Computed values

## titanium monoselenide (Pnma)
LDA (VWN) results
calculated Eg: 0.00 eV

## Zr2TiMgC (P4/mmm), lattice fixed to that of MgScZr2C
MS-B86bl results
calculated Eg: 0.00 eV

## ordered In0.75Al0.25P0.25As0.75 (Cm)
LDA results
remark: doubtful: the gap is so narrow that the bands may be crossed or inverted
calculated Eg: 0.12 eV

## YMg5 (Cmmm)
HSE results
calculated Eg: 0.00 eV

## RbO2Cl (Cmcm)
HSE results
calculated Eg: 4.28 eV

## Ni3In (P63/mmc), -1.6% uniaxial strain along [1-100]
GGA-PBEsol results
calculated Eg: 0.00 eV
measured: unstrained Ni3In (P63/mmc): band gap 0 eV (a metal, no gap)

## La4N2S3 (C2/c), +3% uniaxial deformation along [010]
r²SCAN results
calculated Eg: 2.04 eV

## 4H-zinc sulphide, +1.2% uniaxial deformation along [11-20]
B1WC results
calculated Eg: 3.20 eV
measured: unstrained ZnS (4H, P63mc): band gap 3.85 eV

## pyrite-type magnesium peroxide, (001) in-plane biaxial strain of -2%
LDA results
calculated Eg: 4.05 eV
measured: MgO2 (Pa-3): optical gap 4.41 eV (nanostructure, UV-Vis absorption)

## NiBaO2 (Cmcm), under +2.4% shear between [001] and [010]
TPSSh results
calculated Eg: 1.78 eV

## ZnCu3Y2 (R-3m)
r2SCAN+SOC results
calculated Eg: 0.00 eV

## AlRuW2 (Cmmm)
HISS results
calculated Eg: 0.00 eV

## Li2O (Fm-3m), +1.6% biaxial strain in the (110) plane
HSE results
calculated Eg: 6.55 eV
measured: unstrained Li2O (Fm-3m): band gap 8.0 eV (single crystal)

## ScFe4Au (F-43m)
PBEsol+DMFT results
calculated Eg: 0.00 eV

## Ga2Sc2AlN5 (R3m)
optB86b-vdW results
calculated Eg: 0.74 eV

## strontium pyrotantalate (Cmcm), P = 20 GPa
r²SCAN results
calculated Eg: 3.13 eV
measured: Sr2Ta2O7 (Cmcm) at ambient pressure: band gap 4.6 eV (powder)

## Lu2SSeH2 (P-3m1)
SCAN results
calculated Eg: 2.27 eV

## Rh2TaB4 (Immm), +1.5% uniaxial deformation along [001]
HISS results
calculated Eg: 0.00 eV

## NbKS2 (P6_3/mmc)
DD-r2SCANH results
calculated Eg: 1.39 eV

## Mo5Nb3 (P4mm)
r²SCAN results
calculated Eg: 0.00 eV

## MgCu2SiSe4 (Pmn21), +2.25% shear strain between [010] and [100]
vdW-DF3-opt1 results
calculated Eg: 0.81 eV

## Ag2BaO2 (I4_1/amd)
Hartree-Fock results
calculated Eg: 10.02 eV

## Ba2InO3Br (P4/nmm), +2% biaxial strain in the (001) plane
GW (G0W0@HSE06) results
calculated Eg: 3.53 eV

## ZnMgNa2STe2 (Cm)
DSH+SOC results
calculated Eg: 3.26 eV

## TiO (P-62m), -0.8% biaxial strain in the (10-10) plane
r²SCAN results
calculated Eg: 0.00 eV

## Mn3V2 (I4/mmm)
GGA-PBEsol results
calculated Eg: 0.00 eV

## AlCuZr2 (Pmmm)
MS-B86bl results
calculated Eg: 0.00 eV

## SrPt2GeAl (I-4m2)
HSE03 results
calculated Eg: 0.00 eV

## IrTi (Cmmm), (001) in-plane biaxial strain of -0.75%
MS2 results
calculated Eg: 0.00 eV
measured: unstrained IrTi (phase not stated): band gap 0 eV (a metal, no gap)

## ordered Pb2ZnSe2.5Te0.5 (P-3m1)
LDA results
calculated Eg: 0.00 eV

## ordered InSe0.5S0.5 (R3m), lattice fixed to that of Y2SeS
r²SCAN results
calculated Eg: 0.00 eV

## AlAuTe2 (I-42d)
r²SCAN results
calculated Eg: 0.73 eV